First-principles data

Task: estimate the BEEF-vdW result for Ni2PtMn in P4/mmm, no. 123 (at 2.5 GPa).
Answer: D(E) averaged from about 0.2 eV below to about 0.2 eV above E_F 0.811 states/eV per atom, average v_F 3.329 10⁵ m/s, spin polarization around the Fermi energy -6.30 % and highest spin moment of any atom 3.503 μ_B

Task: estimate the MACE-MPA-0 (machine-learned potential) result for MoCsBr6 in R-3m, no. 166 (remark: without LO-TO splitting).
Answer: top zone-centre optical mode 224 cm^-1

Task: estimate the r²SCAN result for CaCu2GeSe4 in I-4.
Answer: mean atomic volume 24.5 Å3/atom

Task: estimate the DFT-LDA result for Pd2La3 in I4/mmm, no. 139.
Answer: D(E) averaged from about 0.2 eV below to about 0.2 eV above E_F 1.057 states/eV per atom

Task: estimate the DFT-LDA result for Sn3TiS2Se4Te2 in P3m1, no. 156.
Answer: D(E) averaged from about 0.4 eV below to about 0.4 eV above E_F 0.504 states/eV per atom

Task: estimate the SevenNet-l3i5 (machine-learned potential) result for TlNa2PS4 in I-42m, no. 121 (remark: doubtful: the cell is unstable against strain in DFT).
Answer: Voigt–Reuss–Hill shear modulus 4.78 GPa, Hill-averaged Young's modulus 13.41 GPa, c11 40.70 GPa, c12 14.42 GPa, c13 16.81 GPa and c33 30.30 GPa

Task: estimate the MACE-MPA-0 (machine-learned potential) result for Ni5Mn2Si in Pbam, no. 55.
Answer: B_0 181 GPa

Task: estimate the r²SCAN result for In2Ga2BAs5 in R3m.
Answer: a-axis lattice constant 4.022 angstrom, lattice parameter c 49.81 angstrom, mass density 5.387 g/cc, mean nearest-neighbor separation 2.384 angstrom, min. As–1NN distance 2.052 angstrom and maximum first-shell As–neighbour separation r_max 2.633 angstrom

Q: What does r²SCAN+rVV10 give for Ti2W2S3Te5 in P3m1, no. 156?
A: The D(E) averaged from about 0.4 eV below to about 0.4 eV above E_F is 0.372 states/eV per atom.

Q: What does GGA-PBEsol give for Pt6Ti2HfMg3 in Cmmm, no. 65?
A: The ΔE_f is -0.91 eV per atom.

Q: What does r²SCAN give for Cu2Sr2O5 in Pbam, no. 55 (+2.4% uniaxial strain along [100])?
A: The mean atomic volume is 12.4 Å3/atom.

Task: estimate the PET-OMat-S (machine-learned potential) result for PtCuNb16 in Cmmm, no. 65 (+1.6% biaxial strain in the (010) plane).
Answer: energy difference ΔE with respect to the unstrained lattice 4.083 meV per atom and mean in-plane stress (negative in compression) 2.298 GPa

Q: What does PET-OMAD-S (machine-learned potential) give for Co3Si in P63/mmc, no. 194 (+1% uniaxial strain along [0001])?
A: The mean atomic volume is 10.1 Å3/atom.

Task: estimate the r²SCAN result for Ce2O2Cl5 in Cmmm, no. 65.
Answer: maximum first-shell Cl–neighbour separation r_max 3.519 angstrom

Q: What does PET-OMat-S (machine-learned potential) give for Mo2NiSi2 in C2/m, no. 12?
A: The lowest Γ-point phonon frequency excluding acoustic modes (imaginary reported as negative) is 130.2 cm^-1.

In the lab, ZnSnSb2 (I-42d) shows a band gap of 0.4 eV.
Task: estimate the HSE result for zinc tin antimonide in I-42d, no. 122.
Answer: theoretical E_g^dir 0.498 eV

Q: What does DFT-LDA give for Ga5Co6Ge in Cmmm, no. 65 (spins ferromagnetic)?
A: The magnetization M is 0.13 μB/atom.

Q: What does GGA-PBEsol give for MnCr2SiSe6 in R3 (-1% biaxial strain in the (0001) plane)?
A: The mean atomic volume is 19.1 Å3/atom.

Experimentally, AgTi (P4/nmm) has a formation enthalpy of -3.199 kJ/mol (powder, direct synthesis calorimetry).
Task: estimate the rev-vdW-DF2 result for AgTi in Imma, no. 74 (remark: doubtful: it includes the strain energy of another functional's geometry).
Answer: ΔE_f 0.14 eV per atom

Task: estimate the revTPSS result for BeLiP in P63/mmc, no. 194.
Answer: ΔE_f -0.56 eV per atom

Task: estimate the TASK result for CoIrZrMg in P-43m, no. 215.
Answer: magnetization M 0.16 μB/atom

Q: What does r²SCAN give for InYBi2O6 in Pc, no. 7 (-1.2% biaxial strain in the (001) plane)?
A: The maximum first-shell In–neighbour separation r_max is 2.321 angstrom and the strain along the (001) plane normal is 1.613 %.

Q: What does GLLB-SC give for GeSn3O8 in P2/m, no. 10?
A: The effective mass of electrons is 0.25 m_e.

Q: What does r²SCAN give for tetragonal IrTi (-0.8% uniaxial strain along [110])?
A: The D(E) averaged from about 0.2 eV below to about 0.2 eV above E_F is 0.878 states/eV per atom, the average v_F is 4.530 10⁵ m/s, the energy difference ΔE with respect to the unstrained lattice is 0.498 meV per atom and the uniaxial stress (tension positive) is -1.496 GPa.